DFT results

We ran r2SCAN+D3(BJ)+SOC on F substituting for N (next to 2 Hf, 3 Nb and 1 Zr) in HfZrNb2N4 in C2/m (4.17% F) and found that its density of states within about 0.4 eV of the Fermi energy is 0.276 states/eV per atom. When monoclinic Bi$_2$Mn$_2$Ba in #11 is calculated with GGA-PBEsol (remark: not the ground state), the polycrystalline longitudinal sound velocity is 2.973 km/s, the S-wave velocity of the polycrystalline material is 1.673 km/s and the Θ$_D$ (elastic) is 185.4 K. In experiments on Bi2Mn2Ba (ThCr2Si2-type tetragonal, I4/mmm), the Debye temperature is 165 K (single crystal, calorimetric, relaxation calorimetry). We ran MACE-MPA-0+D3(BJ) (machine-learned potential) on a two-dimensional crystal of tetragonal BiYO$_2$I$_2$ in #99 (1 layer) and found that its energy of cleavage is 0.31 J/m^2. We ran PBEsol+DMFT on monoclinic BiFePb$_2$O$_6$ in #12 (remark: not the ground state) and found that its computed energy gap is 0.43 eV. We ran HSE on tetragonal Au$_3$Hf$_2$ in #129 and found that its density of states within about 0.2 eV of the Fermi energy is 0.224 states/eV per atom. When neutral V$_{\mathrm{Mo}}$ (site 1 of 4) in cubic Mo$_{15}$Ta in #221 (32-atom cell) is calculated with vdW-DF3-opt1, the density of states within about 0.4 eV of the Fermi energy is 0.659 states/eV per atom. We ran HSE on Li$_{\mathrm{Al}}$ in chalcopyrite AlAgSe$_2$ in #122 (1 in 8) (remark: doubtful: it includes the strain energy of another functional's geometry) and found that its ΔE$_{sub}$ is 2.64 eV. When Ir$_{\mathrm{Si}}$ in AlB2-type YSi$_2$ (1 in 24) is calculated with r²SCAN, the density of states within about 0.4 eV of the Fermi energy is 0.436 states/eV per atom.